DFT-HSE06 gives rhombohedral Na2LiAu3C6 (R32) a cell length a of 7.335 Å, a ρ of 4.913 g/cc and an average nearest-neighbour interatomic distance of 1.746 Å.
PET-OMat-S (machine-learned potential) gives orthorhombic Zr2Fe2Ir4CoNi3Ga4 (Fmm2) a bulk modulus B0 of 180 GPa.
DFT-r2SCAN gives SrPd5Ge2 (Immm) (at 12 GPa) a cell length a of 3.831 Å, a b-axis lattice constant of 7.070 Å, a length of lattice vector c of 9.722 Å, a ρ of 9.649 g/cc, an average nearest-neighbour interatomic distance of 2.485 Å and a shortest Pd–neighbor distance in the first coordination shell of 2.394 Å.
DFT-PBEsol predicts that rhombohedral LuGaB2O6 (R-3) has a volume per atom of 10 Å³/atom.
evGW0@r2SCAN gives rhombohedral GaAl2B2As5 (R3m) a calculated smallest valence-to-conduction band gap at the same k-point of 1.138 eV and a 50th-percentile optical transition energy of 5.572 eV.
DFT-r2SCAN predicts that hexagonal Mn5Pd (P-62m) has a ρ of 9.484 g/cc, an average nearest-neighbour interatomic distance of 2.460 Å, a cell length a of 4.401 Å, a length of lattice vector c of 3.977 Å and a mean Pd-site bond distance (CN = 12) of 2.531 Å.
PET-OMat-S+D3(BJ) (machine-learned potential) predicts that triclinic C20H10N2 (P-1) has a volume per atom of 10 Å³/atom. As measured, it has a volume of 10.24 Å³/atom (100 K, diffraction).
DFT-r2SCAN predicts that tetragonal MnAl (P4/mmm) (-0.75% [001] uniaxial strain) has a density of states within about 0.2 eV of the Fermi energy of 0.519 states/eV per atom, an average electron speed at the Fermi level of 5.121 10⁵ m/s, a degree of spin polarisation around EF of -46.57 %, a largest on-site spin moment of 2.783 Bohr magnetons, an energy relative to the unstrained structure of 0.119 meV per atom and a uniaxial normal stress (compression negative) of -0.589 GPa. When unstrained MnAl (τ, P4/mmm) is measured, the ordered moment is 1.94 μB (for Mn).